DFT results

Within rev-vdW-DF2, CaV2O6 (#12) (-0.5% axial strain in the [001] direction) is found to have a strain energy per atom of 0.077 meV/atom and an applied uniaxial stress (σ > 0 for tension) of -0.253 GPa. Within r²SCAN, Sc3Ru2Cu (#123) (cell parameters taken from Ti3Ru2Cu) is found to have a ρλ figure of merit for c-axis transport of 9.152 10⁻¹⁶ Ω m². RuNiCu2Al4 (Pmmm) was studied in GGA-PBEsol, where its mean atomic volume equals 12.7 Å^3/atom. Ge5SSe4 (I4/mmm) was studied in BEEF-vdW, where its heat of formation equals -0.21 eV/atom. Ni6In5Sn (#155) was studied in MACE-MPA-0 (machine-learned potential), where its isotropic aggregate VS equals 1.740 km s⁻¹ and its Debye temperature from elastic constants equals 222.9 K. ordered Ga0.25Al0.75P0.75As0.25 (#38) was studied in BEEF-vdW, where its calculated minimum direct band gap equals 1.555 eV. RbHgGaF6 (P312) was studied in HSE06, where its lattice parameter a equals 5.740 Å, its c-axis length equals 5.871 Å, its density equals 4.656 g cm⁻³ and its average nearest-neighbour interatomic distance equals 2.056 Å. ordered Cd0.25Zn0.75Se0.5Te0.5 (#160) (+2.25% axial strain in the [11-20] direction) was studied in N12 (remark: doubtful: the gap is so narrow that the bands may be crossed or inverted), where its calculated energy gap equals 0.07 eV. CaI2 (#166) was studied in r2SCAN+D3(BJ), where its mean atomic volume equals 40.6 Å^3/atom. Sr2CdH6 (#225) (cell parameters taken from Ba2CdH6) was studied in GGA-PBEsol (remark: without LO-TO splitting), where its highest optical phonon frequency at Γ equals 1190 cm^-1. Within GGA-PBEsol, Mg6SeSTe4 (#12) is found to have a heat of formation of -0.97 eV/atom. Ta3W2Ru (P3m1) was studied in PET-MAD-S 1.6 (machine-learned potential), where its elastic stiffness coefficient c44 equals 85.25 GPa, its polycrystalline Poisson's ratio ν (Hill average) equals 0.319, its vL (polycrystal) equals 4.336 km s⁻¹, its isotropic aggregate VS equals 2.235 km s⁻¹ and its Debye temperature from elastic constants equals 293.2 K. GaBiS4 (#65) was studied in LDA, where its heat of formation equals -0.10 eV/atom. Within HSE06, NaCuMgSnSe4 (#82) is found to have a calculated minimum direct band gap of 1.570 eV and a mh* (harmonic average over directions) of 0.704 mₑ. Within QSGW, BaPtAs2O8 (#12) is found to have a calculated energy gap of 4.81 eV. InGaAl4P2Sb4 (Cm) was studied in PBEsol+D3(BJ), where its calculated energy gap equals 0.71 eV. Hg6S2Se3Te (#156) was studied in mBEEF (remark: doubtful: it includes the strain energy of another functional's geometry), where its heat of formation equals -0.18 eV/atom. Within r²SCAN, MgCo2B2 (#139) is found to have a basal-plane resistivity due to electron-phonon scattering at 300 K of 8.847 μΩ-cm, a phonon-induced electrical resistivity in the c direction at 300 K of 22.54 μΩ-cm, an e-ph coupling constant of 0.153 and a mean free path of electrons at 300 K of 21.51 nm. Within HISS, ZrPt (#51) is found to have a mean atomic volume of 18.0 Å^3/atom. In the lab, ZrPt (Pm-3m) shows a volume of 18.13 Å³/atom (diffraction). ordered Sc3Ag2Al0.5In0.5 (#139) (cell parameters taken from Sc6Cu4AlIn) was studied in GGA-PBEsol, where its density of electronic states g(E) within roughly 0.4 eV on either side of the Fermi level equals 0.820 states/eV per atom. Within HSE06, RbKNb2O6 (R3m) is found to have a calculated minimum direct band gap of 3.857 eV. In2GaAl3N6 (#156) was studied in GGA-PBEsol, where its average electron effective mass equals 0.17 mₑ. Within GGA-PBEsol, SnPbCl4 (#2) is found to have a mean atomic volume of 28.4 Å^3/atom. Within rMS-RPBEl, MgSiPSb (Cc) is found to have a heat of formation of -0.22 eV/atom. Within MACE-MPA-0 (machine-learned potential), Pb4HgS3Se2 (R3m) is found to have a mean atomic volume of 27.2 Å^3/atom. Within GGA-PBEsol, ZrSnS4 (#82) is found to have a GH of 5.67 GPa, an E_Hill of 14.37 GPa, an elastic stiffness coefficient c11 of 15.28 GPa, an elastic stiffness coefficient c12 of 3.17 GPa and an elastic stiffness coefficient c13 of 13.20 GPa. CdSbS2Br (#12) was studied in GGA-PBEsol, where its mean atomic volume equals 23.9 Å^3/atom. As measured, it has a volume of 24.56 Å³/atom (293 K, diffraction). TaMo7 (#65) was studied in r²SCAN, where its lattice parameter a equals 6.330 Å, its lattice constant b equals 8.973 Å, its c-axis length equals 4.476 Å, its density equals 11.14 g cm⁻³ and its average nearest-neighbour interatomic distance equals 2.737 Å. Within r²SCAN, SnCGeSi5 (#25) (+2.25% shear deformation between [001] and [010]) is found to have an average nearest-neighbour interatomic distance of 2.199 Å, a distance from germanium to the closest atom in its first coordination shell of 2.182 Å and a longest Ge bond length in the first coordination shell of 2.388 Å. Within SCAN, ordered TaW0.5Mo0.5C2 (#156) (remark: doubtful: it includes the strain energy of another functional's geometry) is found to have a heat of formation of -0.09 eV/atom. Within GGA-PBEsol, Bi2S2Se (#71) is found to have an incompressibility of 40 GPa. Within LDA, NiGe (P213) is found to have a density of electronic states g(E) within roughly 0.2 eV on either side of the Fermi level of 0.388 states/eV per atom.